Simulation summary

Calculations on a neutral Al vacancy (site 2 of 3) in GaAl3N4 (Pmn21) (32-atom cell, from the pure elements) with DFT (PBEsol) yield a formation energy E_f of 8.80 eV.

Calculations on 1T-CNb2S2 (P-3m1, trigonal) with DFT-LDA (remark: doubtful: it includes the strain energy of another functional's geometry) yield a formation energy of -1.11 eV per atom.

With DFT (PBEsol), we obtain for the (110) cubic AgAuIn surface (F-43m, cubic) (thickness t = 11.3 Å) an average distance from each atom to its closest neighbor of 2.736 Å, a slab thickness between the outermost nuclei of 9.040 Å and a separation of the closest pair of atoms of 2.724 Å.

Calculations on ZnSe (Fm-3m) with PET-OMat-S (machine-learned potential) yield a highest Γ-point phonon frequency of the simulation cell of 164.3 cm⁻¹.

With DFT (PBE), we obtain for substitutional nitrogen on the carbon site in rock-salt CSi (Fm-3m, cubic) (sublattice concentration 1/27) (remark: doubtful) a N(E) within ~0.4 eV of EF of 0.091 states/eV per atom.

With PBE+D3(BJ), we obtain for monoclinic Mo2S6W (Cm, monoclinic) an average volume per atom of 17.3 Å^3/atom.

Calculations on a two-dimensional (2D) nanosheet of trigonal In2SSe (P3m1, trigonal) (3-layer slab) with WC yield a calculated smallest direct gap of 0.889 eV.

Calculations on a two-dimensional (2D) nanosheet of 2H-S2Sn (P-3m1, trigonal) (4-layer slab) with r2SCAN meta-GGA yield an ionisation energy of 7.04 eV. Experimentally, S2Sn (P-3m1) has an ionisation energy of 6.44 eV (single crystal, 300 K, slight surface contamination, possible band bending, XPS).

Calculations on the (110) cubic HgPtSn surface (F-43m, cubic) (thickness t = 9.1 Å) with DFT (PBEsol) yield an E_surf of 0.83 J/m^2.

With PBE0@PBE, we obtain for CdZn3S4 (P3m1) a calculated widest band gap in the vicinity of the Fermi level of 3.279 eV and a calculated energy gap between occupied and unoccupied states of 3.279 eV. In the lab, Cd0.25Zn0.75S (alloy, P63mc) shows a band gap of 3.2 eV (film, optical absorption).

With DFT (PBEsol), we obtain for the (11-20) surface of CSi2 (P3m1) (9.6 Å film) an electron work function of 4.42 eV.

Calculations on monoclinic AlAs6In5 (Cm, monoclinic) with PET-OMAD-S (machine-learned potential) yield a lowest Γ-point phonon frequency excluding acoustic modes (imaginary reported as negative) of 41.33 cm⁻¹.

Calculations on the (110) ZB InP surface (thickness t = 18.7 Å) with PBE+D4 (remark: doubtful: it includes the strain energy of another functional's geometry) yield an E_surf of 0.82 J/m^2. In experiments on it, the surface energy is 0.86 J/m² (single crystal, (110) face, indentation bend fracture).

Calculations on MnPS3 (C2/m) with r2SCAN+rVV10 (remark: not the ground state) yield a mean interlayer distance of 6.488 Å.

Calculations on a neutral nitrogen vacancy (site 8 of 8) in monoclinic GeN8Si5 (Pm, monoclinic) (28-atom host supercell) with PBE+D3(BJ) yield a calculated widest band gap in the vicinity of the Fermi level of 1.219 eV and a calculated energy gap between occupied and unoccupied states of 0.000 eV.

Calculations on the (11-20) surface of SnGe (R-3m) (4.4 Å film, hydrogen-capped) with PET-OMAD-S (machine-learned potential) yield a surface energy referenced to the bulk and molecular H2 of 0.312 J/m^2.

With DFT (PBEsol), we obtain for In3AlO6 (Cm) an average distance d_avg from In to the 4 nearest atoms of 2.094 Å.

Calculations on the (100) monoclinic Ga2O3 surface (thickness t = 11.9 Å) with GLLB-SC yield a calculated smallest direct gap of 4.625 eV. As measured, bulk Ga2O3 (β, C2/m) has a smallest direct gap of 4.9 eV (ARPES).

With DFT (PBE), we obtain for cubic AlCsS2 (Fd-3m, cubic) a Poisson's ratio (Voigt–Reuss–Hill average) of 0.348, a longitudinal wave velocity of the polycrystalline aggregate of 4.423 km/s, a transverse elastic wave velocity in the polycrystal of 2.136 km/s and a Debye temperature derived from elastic moduli of 222.4 K.

Calculations on the (010) surface of Sr2ZnWO6 (P21/c) (8.5 Å film) with DFT (PBE) yield a calculated band-gap energy of 2.29 eV.

With PBE+D3(BJ), we obtain for a two-dimensional (2D) nanosheet of monoclinic Pt2Se6Sn (C2/m, monoclinic) (2-layer slab) an average distance from each atom to its closest neighbor of 2.538 Å, a separation of the outermost nuclei along the surface normal of 8.669 Å and a mean interlayer distance of 5.633 Å.

With rev-vdW-DF2, we obtain for substitutional bismuth on the tellurium site (site 3 of 6) in monoclinic Mo2SeTe3 (Pm, monoclinic) (with 8.33% bismuth) a N(E) within ~0.4 eV of EF of 0.408 states/eV per atom.

Calculations on a neutral nickel vacancy in L12 CoNi3 (Pm-3m, cubic) (Ni-rich environment, 32 atoms per supercell) with DFT (PBEsol) yield a formation energy E_f of 1.83 eV.

With DFT-LDA, we obtain for the (110) Heusler AlMnNi2 surface (thickness t = 8.1 Å) (remark: doubtful: it includes the strain energy of another functional's geometry) an E_surf of 2.38 J/m^2.